First-principles data

We ran r²SCAN+U on γ-cobalt metavanadate and found that its density is 4.28 g/cm³ and its energy above competing phases is -3 meV/atom.

We ran PBEsol+U+V on chromium vanadate (#109) (element: Cr) and found that its mean U by linear response is 7.11 eV, its mean V to the ligands by linear response is 1.44 eV and its d share of the valence-band top by PBEsol+U+V is 17 %.

We ran r2SCAN on Li₂MnSSe (#24) and found that its energy of formation is -1.26 eV per atom.

When RbCr2F6 (P4mm) is calculated with r²SCAN+U, the density is 3.68 g/cm³ and the energy above competing phases is 53 meV/atom.

When ScZr2NbAu2 (P4/mmm) is calculated with r2SCAN, the energy of formation is -0.47 eV per atom.

We ran PBE on SrSO3 (P21/m) and found that its density is 3.77 g/cm³, its energy above competing phases is 55 meV/atom and its cohesive energy is 4.97 eV/atom. Measurements on SrSO3 (orthorhombic) find a density of 3.9 g/cm³.

When Br₆LiRb₂Rh (#164) is calculated with r²SCAN+rVV10, the energy of formation is -1.40 eV per atom.

When thallium arsenic selenide (#160) is calculated with HSEsol, the volume is 28.6 Å³ per atom. Experiment gives it a volume of 28.50 Å³/atom (diffraction).

We ran HSE06 on Ba2SF2 (P-3m1) and found that its net moment is 0.00 μB per atom.

We ran r2SCAN on L12 In₃Sc and found that its bulk modulus is 65 GPa.

We ran PBE on BBeLiN₂ (#113) and found that its net moment is 0.00 μB per atom.

When 8H hexagonal perovskite Ba₂CrO₆Ta is calculated with r²SCAN+U, the energy of formation is -3.18 eV per atom.